DFT results

LiInO2 (space group P4/nmm) (+1.5% biaxial strain in the (001) plane, other dimensions held) was studied in GW (G0W0@PBEsol), where its calculated direct gap Eg,dir equals 2.610 eV.
orthorhombic LaScO3 ((001) plane strained biaxially by -2%) was studied in HSEsol, where its calculated direct gap Eg,dir equals 5.745 eV. When unstrained LaScO3 (Pnma) is measured, the band gap is 6.0 eV (onset of optical conductivity).